Calculated properties

Q: What does r2SCAN+rVV10 give for CdZnS2 [No. 33]?
A: The enthalpy of formation is -0.88 eV/atom.

Q: What does r²SCAN give for Ba5Nb2O9(O2) [No. 5]?
A: The enthalpy of formation is -2.96 eV/atom.

Q: What does r²SCAN give for NaMnSb [P4/nmm]?
A: The enthalpy of formation is -0.52 eV/atom.

Q: What does HSE06 give for SbPO4 [P21/m]?
A: The enthalpy of formation is -1.94 eV/atom.

Task: estimate the r2SCAN+rVV10 result for NaClO4·H2O [No. 33].
Answer: enthalpy of formation -0.82 eV/atom
In experiments on NaClO4(H2O) (monoclinic, C2/c), the formation enthalpy is -678 kJ/mol (298 K).

Task: estimate the r2SCAN+rVV10 result for KTl2HgI5 [No. 36].
Answer: enthalpy of formation -0.77 eV/atom

Q: What does r2SCAN+U+rVV10 give for RbMoCl3 [No. 15]?
A: The enthalpy of formation is -1.52 eV/atom.

Task: estimate the HSEsol result for Ag2ZnGeS4 [No. 121].
Answer: enthalpy of formation -0.47 eV/atom
In experiments on Ag2ZnGeS4 (phase not stated), the formation enthalpy is -449.2 kJ/mol, or -0.582 eV/atom (298 K).

Task: estimate the r²SCAN result for Li2BeGeO4 [No. 31].
Answer: enthalpy of formation -2.35 eV/atom

Task: estimate the HSE06 result for YbLu2F8 [No. 8].
Answer: enthalpy of formation -4.12 eV/atom

Q: What does r²SCAN give for PbHgO2F2 [No. 43]?
A: The enthalpy of formation is -1.30 eV/atom.

Task: estimate the r²SCAN result for Ti4FeP [No. 97].
Answer: enthalpy of formation -0.57 eV/atom

Q: What does r2SCAN+U give for manganese(II) fluoride [No. 162]?
A: The enthalpy of formation is -2.92 eV/atom.
When MnF2 (P42/mnm) is measured, the formation enthalpy is -855.1 kJ/mol (powder, 298.15 K, solid-state emf).

Task: estimate the PBE result for CeMg4As4 [No. 12].
Answer: enthalpy of formation -0.71 eV/atom

Q: What does HSE06+D3 give for FrLu2BiSe6 [No. 8]?
A: The enthalpy of formation is -1.35 eV/atom.

Q: What does r²SCAN give for CaNi2Ge [No. 194]?
A: The enthalpy of formation is -0.45 eV/atom.

Task: estimate the PBE result for iodine [No. 141].
Answer: enthalpy of formation 0.11 eV/atom

Q: What does r2SCAN+rVV10 give for Ra4Ba4PbGe3 [No. 6]?
A: The enthalpy of formation is -0.61 eV/atom.

Q: What does r²SCAN give for Cu2TiAl [No. 139]?
A: The enthalpy of formation is -0.30 eV/atom.

Task: estimate the r2SCAN+U result for CaLa2VO6 [No. 14].
Answer: enthalpy of formation -3.36 eV/atom

Task: estimate the r²SCAN result for W4ReSi2B [I4/mcm].
Answer: enthalpy of formation -0.14 eV/atom

Task: estimate the r2SCAN+rVV10 result for GaSbO3 [No. 148].
Answer: enthalpy of formation -1.77 eV/atom

Task: estimate the r²SCAN result for Sr2Re6S11 [No. 167].
Answer: enthalpy of formation -1.02 eV/atom

Q: What does r²SCAN give for Be3B11C2 [No. 8]?
A: The enthalpy of formation is -0.10 eV/atom.

Q: What does r²SCAN give for NbMoC2 [No. 166]?
A: The enthalpy of formation is -0.24 eV/atom.

Task: estimate the PBE result for hafnium carbodiimide [No. 136].
Answer: enthalpy of formation -0.48 eV/atom

Task: estimate the r2SCAN+rVV10 result for Li2MgSiSe4 [No. 82].
Answer: enthalpy of formation -1.12 eV/atom

Task: estimate the r²SCAN result for K2PbNi2(CN)4 [No. 139].
Answer: enthalpy of formation -0.12 eV/atom

Task: estimate the r2SCAN+rVV10 result for NbI3Br [No. 12].
Answer: enthalpy of formation -0.70 eV/atom

Q: What does r²SCAN give for K2Li2Ge [No. 164]?
A: The enthalpy of formation is -0.16 eV/atom.

Q: What does PBE give for Mn3Sb2Te2 [No. 12]?
A: The enthalpy of formation is -0.07 eV/atom.

Q: What does r2SCAN+rVV10 give for rubidium copper trichloride [No. 60]?
A: The enthalpy of formation is -1.44 eV/atom.